Calculated properties

When GeSiO₄ (F4̄3m) is calculated with r²SCAN, the shear modulus (Hill average) is 43.80 GPa, the Young's modulus (Hill average) is 119.0 GPa, the elastic constant C11 is 171.0 GPa, the elastic constant C12 is 124.7 GPa and the elastic constant C44 is 67.01 GPa.
We ran PBEsol on Ca₂Rb₂AsSb (P4mm) and found that its shear modulus (Hill average) is 10.74 GPa, its Young's modulus (Hill average) is 27.43 GPa, its elastic constant C11 is 42.60 GPa, its elastic constant C12 is 4.93 GPa and its elastic constant C13 is 14.21 GPa.
We ran r²SCAN on zinc blende AlN and found that its shear modulus (Hill average) is 134.6 GPa, its Young's modulus (Hill average) is 333.1 GPa, its elastic constant C11 is 310.2 GPa, its elastic constant C12 is 161.8 GPa and its elastic constant C44 is 200.5 GPa. Experimentally, AlN (P63mc) has a shear modulus of 130 GPa. Experimentally, AlN (hexagonal, P63mc) has a Young's modulus of 330 GPa.
We ran SevenNet-0 (machine-learned potential) on Pb₂Cu₅O₆ (P3̄1m) and found that its shear modulus (Hill average) is 10.56 GPa, its Young's modulus (Hill average) is 30.56 GPa, its elastic constant C11 is 107.5 GPa, its elastic constant C12 is 93.01 GPa, its elastic constant C13 is 83.29 GPa and its elastic constant C33 is 130.3 GPa.
We ran EAM (force field) on Al₅NiTi₂ (P2) and found that its shear modulus (Hill average) is 32.93 GPa, its Young's modulus (Hill average) is 85.30 GPa, its Poisson's ratio (Hill average) is 0.295, its longitudinal speed of sound in a polycrystal is 5.544 km/s, its transverse speed of sound in a polycrystal is 2.990 km/s and its elastic Debye temperature is 391.9 K.
We ran MACE-MPA-0 (machine-learned potential) on Sn₃Pb₂C₅ (C2) and found that its shear modulus (Hill average) is 39.40 GPa and its Young's modulus (Hill average) is 101.8 GPa.
When PtCoGeSi (Pmn2₁) is calculated with MACE-MPA-0 (machine-learned potential), the shear modulus (Hill average) is 70.07 GPa, the Young's modulus (Hill average) is 183.9 GPa, the Poisson's ratio (Hill average) is 0.312, the longitudinal speed of sound in a polycrystal is 4.992 km/s, the transverse speed of sound in a polycrystal is 2.607 km/s and the elastic Debye temperature is 357.9 K.
We ran PET-OMat-S (machine-learned potential) on Cr2Mn2C (P4/mmm) and found that its shear modulus (Hill average) is 128.6 GPa, its Young's modulus (Hill average) is 313.5 GPa, its elastic constant C11 is 433.3 GPa, its elastic constant C12 is 77.81 GPa, its elastic constant C13 is 56.97 GPa and its elastic constant C33 is 424.3 GPa.
When rock-salt CsBr (Fm-3m) is calculated with r²SCAN, the shear modulus (Hill average) is 5.34 GPa, the Young's modulus (Hill average) is 13.95 GPa, the energy relative to the CsCl type structure is 5.44 meV/atom, the Poisson's ratio (Hill average) is 0.307 and the longitudinal speed of sound in a polycrystal is 2.304 km/s. Experiment gives CsBr (CsCl type, Pm-3m) a longitudinal speed of sound of 2.491 km/s (single crystal, 286 K, Hill average of single-crystal constants, ultrasonic pulse). Experiment gives CsBr (Pm-3m) a shear modulus of 8.8 GPa and a Young's modulus of 22.7 GPa (polycrystal, 260 K, Hill average computed from single-crystal elastic constants). Experiment gives CsBr (phase not stated) a Poisson's ratio of 0.256 (polycrystal, 80 K, Hill average computed from single-crystal elastic constants).
We ran MACE-MPA-0 (machine-learned potential) on hexagonal C40 TiSi₂ and found that its shear modulus (Hill average) is 115.9 GPa, its Young's modulus (Hill average) is 283.1 GPa, its elastic constant C11 is 290.3 GPa, its elastic constant C12 is 60.57 GPa, its elastic constant C13 is 106.1 GPa and its elastic constant C33 is 446.4 GPa. When TiSi2 (Fddd) is measured, the shear modulus is 115 GPa and the Young's modulus is 258.9 GPa (293 K).
When antifluorite PbMg₂ is calculated with r²SCAN, the shear modulus (Hill average) is 29.71 GPa, the Young's modulus (Hill average) is 71.72 GPa, the elastic constant C11 is 74.98 GPa, the elastic constant C12 is 23.67 GPa, the elastic constant C44 is 32.77 GPa and the Poisson's ratio (Hill average) is 0.207. Measurements on it find a shear modulus of 28.3 GPa, a Young's modulus of 68.2 GPa, a C11 of 71.7 GPa, a C12 of 22.1 GPa, a C44 of 30.9 GPa and a Poisson's ratio of 0.21.
When Cd₂Pd (I4/mcm) is calculated with SevenNet-0 (machine-learned potential), the shear modulus (Hill average) is 10.05 GPa, the Young's modulus (Hill average) is 28.62 GPa, the elastic constant C11 is 69.48 GPa, the elastic constant C12 is 66.98 GPa, the elastic constant C13 is 48.85 GPa and the elastic constant C33 is 95.44 GPa.
We ran PBE on InAs (P6₃mc) (in the unit cell of InSb) (remark: doubtful) and found that its shear modulus (Hill average) is 18.70 GPa, its Young's modulus (Hill average) is 39.55 GPa, its elastic constant C11 is 41.52 GPa, its elastic constant C12 is 4.32 GPa, its elastic constant C13 is -0.62 GPa and its elastic constant C33 is 44.85 GPa. Experimentally, unstrained InAs (F-43m) has a Young's modulus of 74 GPa. Experimentally, unstrained InAs (zincblende, F-43m) has a shear modulus of 31.4 GPa (isotropic polycrystal average).
When Pd (Fm-3m) is calculated with EAM (force field), the shear modulus (Hill average) is 49.38 GPa, the Young's modulus (Hill average) is 136.6 GPa, the elastic constant C11 is 232.8 GPa, the elastic constant C12 is 175.7 GPa and the elastic constant C44 is 71.29 GPa. As measured, it has a shear modulus of 43.5 GPa (fcc), a Young's modulus of 121 GPa (fcc, 293 K, dynamic), a C11 of 234.1 GPa (0 K, low-temperature limit), a C12 of 175.2 GPa (280 K) and a C44 of 71.7 GPa (at room temperature, on a single crystal).
When TaScCl₈ (P2) is calculated with PET-OMat-S+D3(BJ) (machine-learned potential), the shear modulus (Hill average) is 6.41 GPa, the Young's modulus (Hill average) is 16.37 GPa and the Poisson's ratio (Hill average) is 0.278.
We ran PBEsol on Mg2SSe (R3m) and found that its shear modulus (Hill average) is 16.56 GPa, its Young's modulus (Hill average) is 44.98 GPa, its elastic constant C11 is 80.86 GPa, its elastic constant C12 is 41.25 GPa and its elastic constant C13 is 35.86 GPa.